Calculated properties

Al5InN6 in P4/mmm, no. 123 | LDA | calculated energy band gap: 2.25 eV
carborundum in P-6m2, no. 187 | GGA-PBEsol | DOS within ~0.2 eV of E_F: 0.283 states/eV per atom | ⟨v_F⟩: 10.85 10⁵ m/s | energy relative to the P3m1 phase: 1233 meV per atom
bismuth sulphide, isolated sheet, +3% uniaxial strain along the shortest lattice vector | GGA-PBE | mean distance to the closest neighbouring atom: 2.790 Å | out-of-plane distance between the outermost atoms: 6.556 Å | minimum first-shell coordination distance d_min of Bi: 2.736 Å | largest Bi–ligand distance in the first coordination shell: 3.018 Å | lateral strain ε_lat (in-plane): -0.805 %
Ti3NbCo12 in Cmmm | LAK | volume per atom: 11.8 Å3/atom
Ba2CaTi3O9 in Amm2, +0.75% biaxial strain in the (001) plane | GGA-PBE | lattice constant a: 3.968 Å | lattice parameter b: 5.745 Å | lattice parameter c: 17.20 Å | crystallographic density D_x: 5.103 g/cc | mean distance to the closest neighbouring atom: 2.042 Å | minimum first-shell coordination distance d_min of O: 1.833 Å
MgZnSe2 in P4/mmm, +4.5% shear strain between [110] and [001] | LDA (remark: doubtful) | DOS within ~0.2 eV of E_F: 0.163 states/eV per atom
β-diantimony tritelluride, external pressure of 2 GPa | PBE+D3(BJ) | lattice constant a: 14.91 Å | lattice parameter b: 4.186 Å | lattice parameter c: 9.335 Å | crystallographic density D_x: 7.157 g/cc | mean distance to the closest neighbouring atom: 2.884 Å | minimum first-shell coordination distance d_min of Sb: 2.875 Å; vs lab value: Sb2Te3 (R-3m) at ambient pressure: density 6.44 g/cm³ (298 K)
inverse perovskite La3InN, -2% equibiaxial strain in (001) | LDA | DOS within ~0.2 eV of E_F: 0.527 states/eV per atom
Ga3AlSbPAs2 in Pm, no. 6, +1.5% equibiaxial strain in (001) | GFN1-xTB (tight binding) | volume per atom: 24.6 Å3/atom
GeSi11 in Cm, no. 8, -2.4% biaxial strain in (001), no Poisson relaxation | Tersoff (force field) | ΔE vs. the undeformed cell: 17.27 meV per atom | mean in-plane stress (negative in compression): -5.979 GPa
OsRu3B8 in Amm2, no. 38 | SevenNet-l3i5 (machine-learned potential) | bulk modulus: 258 GPa
metallic silver | LDA | C44: 58.25 GPa | VRH Poisson's ratio: 0.374 | polycrystalline P-wave velocity: 4.122 km/s | polycrystalline transverse sound velocity: 1.847 km/s | Debye temperature derived from elastic moduli: 246.0 K; vs lab value: C44 46.4 GPa (single crystal, 300 K, ultrasonic pulse-echo), Poisson's ratio 0.379 (298 K), longitudinal speed of sound 3704 m/s (293 K), transverse speed of sound 1610 m/s (298 K), Debye temperature 226 K (from elastic constants, T to 0 K)
Ti4Mo2CN in P-3m1, no. 164, external pressure of 2 GPa | GGA-PBE | volume per atom: 13.2 Å3/atom
Sn3S2Se4 in C2/m, no. 12 | PBE+D3(BJ) | ⟨d⟩ from the Sn site to its 6 NNs: 2.682 Å
aluminum orthoniobate in Imm2, no. 44, +3% equibiaxial strain in (001) | GGA-PBEsol | calculated E_g (direct): 3.655 eV
Ba2HfRuO6 in Fm-3m, no. 225, uniaxial [001] strain of +1.5% | GGA-PBEsol | magnetic moment: 0.20 Bohr magnetons per atom